Computed values

Calculations on Li [No. 229] with MACE-MPA-0 (machine-learned potential) yield an average volume per atom of 20 A^3/atom. As measured, it has a volume of 21.63 Å³/atom (293 K, diffraction).
Calculations on Sn$_3$GeTe$_3$Se [No. 160] (-3% biaxial strain in the (0001) plane, other dimensions held) with PBEsol yield a mean nearest-neighbour distance of 2.849 angstrom, a minimum distance from Sn to its nearest neighbors of 2.855 angstrom and a maximum first-shell Sn–neighbour separation r$_{max}$ of 3.196 angstrom.
Calculations on MgO$_2$ [No. 166] (+5.4% shear strain between [1-100] and [0001]) with LDA yield an E$_{strain}$ of 5.129 meV atom⁻¹ and a shearing stress (τ) of 3.133 GPa.
With PBEsol, we obtain for Li$_2$CuSb [No. 216] (remark: without LO-TO splitting) a highest phonon wavenumber at q = 0 (without LO–TO splitting) of 367 cm^-1.
Calculations on Li$_2$MnF$_6$ [No. 164] with r2SCAN yield a net spin moment of 0.3 μB per atom.
Calculations on hexagonal BN (+0.75% uniaxial strain along [0001]) with r2SCAN yield a theoretical smallest direct gap of 4.226 eV. In the lab, BN (hexagonal (h-BN), P63/mmc) shows a smallest direct gap of 6.4 eV (film, 300 K, photocurrent spectroscopy).
With r2SCAN, we obtain for HfSiSe [P4/nmm] an average volume per atom of 18 A^3/atom. In the lab, it shows a volume of 18.27 Å³/atom (diffraction).
With LDA, we obtain for In$_2$SbI [No. 187] a formation energy from the elements of -0.1 eV atom⁻¹.
With HSE06+D3(BJ), we obtain for ScInN2 [R-3m] (+4.5% uniaxial strain along [1-100], other dimensions held) a theoretical smallest direct gap of 2.878 eV.
With PBE, we obtain for Ti$_2$N$_2$O [No. 36] a CBM effective mass of 0.96 m0.
With PBE, we obtain for cubic LaAlO$_3$ [No. 221] (+2% uniaxial strain along [110], other dimensions held) (remark: doubtful) a direction-averaged hole mass m$_h$ (harmonic mean) of 0.935 m0.
Calculations on Cu$_6$TaNbTe$_8$ [No. 111] (+1.6% biaxial strain in the (110) plane, other dimensions held) with PBEsol yield a theoretical energy gap of 1.0 eV.
With PET-OMAD-S (machine-learned potential), we obtain for Ti$_2$NbCN$_2$ [No. 38] a formation energy from the elements of -1.5 eV atom⁻¹.
With PBEsol, we obtain for TaNb$_3$AsP$_3$ [No. 25] (+1.5% uniaxial strain along [100]) an a-axis length of 3.384 angstrom, a cell length b of 3.341 angstrom, a lattice constant c of 11.33 angstrom, a density ρ of 8.136 g/cc, a mean nearest-neighbour distance of 2.531 angstrom and a minimum distance from Ta to its nearest neighbors of 2.518 angstrom.
Calculations on Na2IrO3 [C2/m] (-4.5% biaxial strain in the (001) plane) with PBE yield a theoretical energy gap of 0.0 eV. Experimentally, unstrained Na2IrO3 (C2/m) has a band gap of 0.42 eV (Mott gap, approximate).
Calculations on Pb$_2$Sn$_2$O$_5$Te [No. 97] (at 2 GPa) with r2SCAN yield a mean density of states in a window of roughly ±0.2 eV centred on E$_F$ of 0.147 states/eV per atom.